DFT results

Experimentally, BaSn3 (P63/mmc) has a volume of 30.93 Å³/atom (120 K, diffraction) and a formation enthalpy of -46.5 kcal/mol (298 K).
Q: What does LDA give for BaSn3 (P63/mmc) (compare: mixture)?
A: The volume in LDA is 29.43 Å³ per atom and the formation energy in LDA is -0.542 eV per atom.

Q: What does LDA give for trigonal K3NaB3N3 (#143) (compare: mixture)?
A: The volume in LDA is 28.25 Å³ per atom and the formation energy in LDA is -0.861 eV per atom.

Q: What does LDA give for Fe2P-type Pt2Ge (#189) (compare: structure)?
A: The volume in LDA is 14.92 Å³ per atom and the formation energy in LDA is -0.368 eV per atom.

Task: estimate the LDA result for Ni3CdInS2 (R-3m) (compare: mixture).
Answer: volume in LDA 15.08 Å³ per atom and formation energy in LDA -0.466 eV per atom

Task: estimate the LDA result for Lu3In3SiF22 (Fm-3m) (compare: mixture).
Answer: volume in LDA 15.57 Å³ per atom and formation energy in LDA -3.453 eV per atom

Q: What does LDA give for Be2SiS4 (I-42m) (compare: mixture)?
A: The volume in LDA is 16.15 Å³ per atom and the formation energy in LDA is -0.915 eV per atom.

Q: What does LDA give for tetragonal CuBe2BS4 (#82) (compare: mixture)?
A: The volume in LDA is 13.67 Å³ per atom and the formation energy in LDA is -0.766 eV per atom.

Task: estimate the LDA result for NaPd3H (Pm-3m) (compare: mixture).
Answer: volume in LDA 12.36 Å³ per atom and formation energy in LDA -0.155 eV per atom